Simulation summary

tetragonal ordered Hf0.5Zr0.25Ti0.25O2 (P-4m2, tetragonal), +1.6% equibiaxial strain in (001) | PET-OMAD-S (machine-learned potential) | volume: 13 Å³ per atom
tetragonal Fe2Co3Ni3 (P4mm, tetragonal), -3% equibiaxial strain in (001) | EAM (force field) | volume: 11 Å³ per atom
tetragonal Mn3Al (I4/mmm, tetragonal) | PBE | volume: 13 Å³ per atom
rhombohedral Sn6SiC3 (R3m, rhombohedral) | rev-vdW-DF2 | volume: 21 Å³ per atom
Cu3Pt (Pm-3m) | SevenNet-0 (machine-learned potential) | volume: 13 Å³ per atom
WMo3 (C2/m), -0.5% biaxial strain in the (010) plane | EAM (force field) | volume: 16 Å³ per atom
trigonal ordered In0.5Al0.5N (P3m1, trigonal) | SevenNet-l3i5 (machine-learned potential) | volume: 13 Å³ per atom
ThO2 (Fm-3m) | LAK | volume: 15 Å³ per atom [experimental value: volume 14.63 Å³/atom (diffraction)]
trigonal Ga3PAs2 (P3m1, trigonal), P3m1 chemical order, 33% hetero-pairs | PET-MAD-S 1.6+D3(BJ) (machine-learned potential) | volume: 22 Å³ per atom
4H hexagonal Ag, P63/mmc starting geometry | EAM (force field) | volume: 17 Å³ per atom [experimental value: volume 18.04 Å³/atom (diffraction)]
orthorhombic ordered Mg0.5Cd0.5WO3 (Pmn2_1, orthorhombic), -1.2% equibiaxial strain in (010) | PBEsol | volume: 11 Å³ per atom
cubic Au (Im-3m, cubic) | PET-OMat-S (machine-learned potential) | volume: 18 Å³ per atom [experimental value: Au (Fm-3m): volume 16.96 Å³/atom (diffraction)]
half-Heusler MgNiBi | SevenNet-l3i5 (machine-learned potential) | volume: 21 Å³ per atom
tetragonal ordered MgS0.5Se0.5 (P-4m2, tetragonal), [110] axis strained uniaxially by -0.5% | CHGNet 0.3.0 (machine-learned potential) | volume: 25 Å³ per atom
tetragonal Li2SrNb2O7 (I4/mmm, tetragonal), +2% equibiaxial strain in (001) | PBE | volume: 12 Å³ per atom [experimental value: unstrained Li2SrNb2O7 (I4/mmm): volume 11.76 Å³/atom (diffraction)]
cubic Ti6GaPb (Pm-3, cubic) | MACE-MPA-0 (machine-learned potential) | volume: 17 Å³ per atom